Computed values

Within LDA, the SrSn5(010) surface (Immm) (t_film = 6.9 Å) (remark: doubtful: it includes the strain energy of another functional's geometry) is found to have a surface energy of 0.79 J/m².
The (11-20) surface of Y3C (R-3m) (7.1 Å film) was studied in r2SCAN+SOC, where its work function equals 2.83 eV.
Within HSE06, lead at the germanium position in GeI2 (P6_3mc) (substituted fraction x = 1/8) is found to have a calculated widest gap near the Fermi level of 2.594 eV and a calculated gap between filled and empty levels of 2.594 eV. Experiment gives undoped GeI2 (P-3m1) a band gap of 2.59 eV (optical measurement).
Hf2Zr2S3Se5 (P1) was studied in HSE06+D3(BJ), where its calculated widest gap near the Fermi level equals 0.793 eV and its calculated gap between filled and empty levels equals 0.793 eV.
Within HSE06+D3(BJ), tungsten at the vanadium position in 1T-VS2 (substituted fraction x = 1/9) is found to have a density of states within about 0.4 eV of the Fermi level of 0.292 states/eV per atom, a spin polarisation near the Fermi level of 55.71 %, a net spin moment of the cell of 6.008 μB and a largest spin moment on one atom of 1.211 μB.
Within HSE06, In6PAs5 (R3) is found to have a volume of 27.9 Å³ per atom.
The neutral molybdenum vacancy (next to 6 Mo and 6 Pt) in Mo5Pt4 (I4/mmm) (27 atoms per supercell) was studied in SG4, where its density of states within about 0.4 eV of the Fermi level equals 0.886 states/eV per atom.
Er substituting for Mg in MgAl2O4 spinel (Fd-3m) (1 in 8) was studied in PBEsol, where its lattice constant a equals 8.163 Å, its mean distance from the doped site to its 4 nearest neighbours equals 2.110 Å and its change in volume per atom equals 2.116 %.
Within HSE06, NaLiO2 (P6_3/mmc) is found to have a calculated band gap of 3.76 eV.
Nitrogen at the oxygen position (3-fold site) in M'-type YTaO4 (dopant: N, 12.5%) was studied in TPSS, where its calculated widest gap near the Fermi level equals 2.270 eV and its calculated gap between filled and empty levels equals 0.848 eV. Experimentally, YTaO4 (P2/c) has an optical gap of 5.1 eV (at an unstated temperature, from absorption and luminescence, on a powder).
Within r2SCAN, the NiAgCu4Al2(11-20) surface (R3m) (t_film = 8.3 Å) is found to have a surface energy of 1.44 J/m².
Within r2SCAN+SOC, the neutral tellurium vacancy (site 4 of 5) in Ge2BiInTe5 (P3m1) (pure-element reservoirs, 36-atom supercell) (remark: doubtful: it includes the strain energy of another functional's geometry) is found to have a defect formation energy of 0.87 eV.
Cs3TaS2Se2 (Fmm2) was studied in PBEsol, where its calculated band gap equals 2.47 eV.
MnCoGe (Pnma) was studied in PBEsol, where its net moment equals 1.20 μB per atom. When MnCoGe (Pnma) is measured, the net moment is 1.29 μB/atom.
the LaCu2F6(110) surface (C2/m) (t_film = 3.7 Å) was studied in PBEsol, where its ionization potential equals 5.24 eV.
Within PBEsol, the Ag3Sn(100) surface (Imm2) (t_film = 9.4 Å) is found to have a surface energy of 0.84 J/m².